Q: What does DFT-PBE give for hexagonal aluminum diboride (No. 191)?
A: The calculated bandgap is 0.00 eV.

Task: estimate the DFT-r2SCAN result for 3R-niobium disulfide.
Answer: heat of formation -1.21 eV/atom
As measured, NbS2 (phase not stated) has a formation enthalpy of -356 kJ/mol (298.15 K).

Q: What does DFT-r2SCAN give for TlAs2O6 (P-31m)?
A: The net magnetic moment μ is 0.00 μ_B/atom.

Q: What does DFT-r2SCAN give for monoclinic Ti3Mg2F15 (No. 10) (remark: the magnetic order is undecided)?
A: The site magnetic moment (max.) is 0.32 Bohr magnetons, the spontaneous magnetization is 0.04 T, the magnitude of the spin polarization at the Fermi level is 100 % and the energy advantage of parallel spin alignment over the best alternative arrangement is 0.0 meV per magnetic atom.

Task: estimate the DFT-PBE result for tetragonal In3Ru (No. 136).
Answer: calculated bandgap 0.25 eV

Task: estimate the r2SCAN+rVV10 result for tetragonal BiLaO2Te (No. 107).
Answer: heat of formation -2.16 eV/atom

Q: What does r2SCAN+rVV10 give for hexagonal UCsS3 (No. 194)?
A: The heat of formation is -1.61 eV/atom.

Task: estimate the r2SCAN+rVV10 result for orthorhombic MnTl3Br5 (No. 63).
Answer: site magnetic moment (max.) 4.34 Bohr magnetons, spontaneous magnetization 0.00 T and energy advantage of parallel spin alignment over the best alternative arrangement -64 meV per magnetic atom

Task: estimate the DFT-PBE result for hexagonal ZrNa2Se3 (No. 193).
Answer: average volume per atom 25.1 Å3/atom
In experiments on ZrNa2Se3 (C2/m), the volume is 23.81 Å³/atom (diffraction).

Q: What does DFT-PBE give for tetragonal Ca5As2Te (No. 140)?
A: The signed distance to the hull of all other phases (positive above) is 34 meV atom⁻¹.

Task: estimate the DFT-PBE result for trigonal CoNi2F6 (No. 149).
Answer: site magnetic moment (max.) 2.52 Bohr magnetons, spontaneous magnetization 0.34 T and energy advantage of parallel spin alignment over the best alternative arrangement -54 meV per magnetic atom

Q: What does the learned potential PET-MAD, at its own relaxed structure and not DFT's give for orthorhombic Sn2InLi3 (No. 63)?
A: The volume after relaxation with a machine learning potential is 24.27 Å3/atom, the MLIP formation energy (MLIP-relaxed structures) is -0.255 eV/atom and the formation energy with respect to competing phases, with relaxations and energies from the same ML interatomic potential is 119 meV atom⁻¹.

Task: estimate the r2SCAN+U result for tetragonal Co2CsO4 (No. 82).
Answer: calculated minimum direct band gap 1.42 eV

Task: estimate the DFT-HSE06 result for orthorhombic Sn2InK (No. 19).
Answer: calculated bandgap 0.60 eV

Q: What does DFT-HSE06 give for β-rubidium silanide?
A: The calculated bandgap is 2.73 eV.

Q: What does DFT-HSE06 give for Mg2MnH7 (Fmm2)?
A: The calculated bandgap is 3.83 eV.

Task: estimate the DFT-r2SCAN result for CsCo2F7 (P4/mbm).
Answer: site magnetic moment (max.) 3.06 Bohr magnetons, spontaneous magnetization 0.00 T and energy advantage of parallel spin alignment over the best alternative arrangement -49 meV per magnetic atom

Task: estimate the DFT-r2SCAN result for Yb2Ga (Pnma).
Answer: density 8.88 g cm⁻³, signed distance to the hull of all other phases (positive above) -20 meV atom⁻¹, energy of cohesion 2.78 eV/atom and electronic density of states at the Fermi level N(EF) 1.62 per eV per atom

Task: estimate the r2SCAN+U result for tetragonal FeRbF5 (No. 83).
Answer: average volume per atom 16.4 Å3/atom

Q: What does DFT-r2SCAN give for orthorhombic AlBe2CuSe4 (No. 31)?
A: The net magnetic moment μ is 0.00 μ_B/atom.

Task: estimate the DFT-r2SCAN result for WCoB (P-62m).
Answer: heat of formation -0.28 eV/atom

Task: estimate the DFT-r2SCAN result for monoclinic Pu2Cr2S5 (No. 11).
Answer: site magnetic moment (max.) 4.87 Bohr magnetons, spontaneous magnetization 1.07 T, magnitude of the spin polarization at the Fermi level 100 % and energy advantage of parallel spin alignment over the best alternative arrangement 5 meV per magnetic atom

Task: estimate the DFT-r2SCAN result for Ti6Ru2Os7Ge5 (R3m).
Answer: site magnetic moment (max.) 1.15 Bohr magnetons, spontaneous magnetization 0.00 T, magnitude of the spin polarization at the Fermi level 0.0 % and energy advantage of parallel spin alignment over the best alternative arrangement -1 meV per magnetic atom

Q: What does r2SCAN+U give for tetragonal VFe2Sb3O12 (No. 109)?
A: The compression modulus is 210 GPa.